Simulation summary

When NbMoPt4 in Pmmm is calculated with DFT-HSE06, the mean density of states in a window of roughly ±0.2 eV centred on E_F is 0.417 states/eV per atom, the Voigt–Reuss–Hill shear modulus is 143.4 GPa, the isotropic Young's modulus in the Voigt–Reuss–Hill (VRH) scheme is 369.3 GPa, the polycrystalline Poisson's ratio ν (Hill average) is 0.288, the longitudinal acoustic velocity (polycrystalline average) is 5.232 km s⁻¹ and the isotropic aggregate V_S is 2.856 km s⁻¹.
When α-PbO2-type germania is calculated with r2SCAN+D3(BJ)-ATM, the average volume per atom is 9.1 A^3/atom. In experiments on GeO2 (P42/mnm), the volume is 9.23 Å³/atom (diffraction).